DFT results

Al1 Bi2 I1 S4 [C2/m]; SOGGA11-X; theoretical band gap: 3.8 eV
Fe1 Ir3 Pd3 Pt1 [Pmm2], all spins aligned parallel; LDA; theoretical band gap: 0.0 eV
Ge2 Mn2 U1 [I4/mmm], (001) biaxial strain, ε = +1.2%; HLE17 (remark: doubtful); theoretical band gap: 0.0 eV [measured: unstrained Ge2 Mn2 U1 (ThCr2Si2 type, I4/mmm): band gap = 0 eV (a metal, no gap)]
B1 Si1 Ti3 [Cmcm], 2 GPa; LDA; theoretical band gap: 0.0 eV
Co4 Nb1 Pt1 [F-43m], (001) biaxial strain, ε = +3%; PBEsol; theoretical band gap: 0.0 eV
O4 Pb3 [P4_2/mbc]; HSE06; theoretical band gap: 2.1 eV [measured: band gap = 2.1 eV (powder, optical)]
Al1 Cl1 S1 [R3m]; LDA; theoretical band gap: 3.4 eV
Au9In4 [P-43m]; WC; theoretical band gap: 0.0 eV